DFT results

PBE+D3(BJ) run on β-CuCl, uniaxial strain ∥ [1-100]: +1% (remark: without LO-TO splitting) finished: top optical phonon = 270 cm⁻¹ [lab value: unstrained CuCl (F-43m): highest zone-centre phonon 173 cm⁻¹ (single crystal, 80 K, Raman)]
PBE run on Zn3CdS2Te2 (P-4m2, #115), (001) plane strained biaxially by +1.6% finished: lattice constant a = 4.254 Å, lattice constant c = 11.61 Å, density = 4.962 g/cm³, mean distance to the nearest neighbour = 2.537 Å, shortest distance from S to its first shell of neighbours = 2.433 Å, longest distance from S to its first shell of neighbours = 2.447 Å
PBEsol run on NbCo2 intermetallic (Fd-3m, #227) finished: volume = 12.2 Å³ per atom [lab value: volume 12.95 Å³/atom (diffraction)]
PBEsol run on Ta2C (tantalum carbide) (Fd-3m, #227) finished: density of states within about 0.4 eV of the Fermi level = 0.655 states/eV per atom
PET-MAD-S 1.6 (machine-learned potential) run on YSc2In2N5 (Imm2), +1.6% biaxial strain in the (001) plane finished: volume = 12.8 Å³ per atom
r²SCAN run on Hf2GeO6 (P-3m1, #164) (remark: doubtful) finished: mean electron mass = 0.98 electron masses
PBEsol run on V3GeS4O (P-6m2, #187) (remark: doubtful: it includes the strain energy of another functional's geometry) finished: energy of formation = -0.60 eV per atom
MACE-MPA-0+D3(BJ) (machine-learned potential) run on Na2Si2O5 (P4/mmm, #123), (100) plane strained biaxially by -0.5% finished: volume = 9.6 Å³ per atom [lab value: unstrained Na2Si2O5 (P21/c): volume 13.09 Å³/atom (diffraction)]
PET-OMat-S (machine-learned potential) run on α-InI3O9 finished: volume = 17.0 Å³ per atom [lab value: volume 15.97 Å³/atom (293 K, diffraction)]
PBE+U run on MgNiF4 (Cmmm) finished: net moment = 0.33 μB per atom
PBEsol run on Ba2ZrPbO6 (barium zirconium lead oxide) (Fm-3m, #225), +2% biaxial strain parallel to (111), zero out-of-plane strain finished: static permittivity = 79.7
r²SCAN run on ThBiTe (thorium bismuth telluride) (P4/nmm, #129) finished: bulk modulus = 70 GPa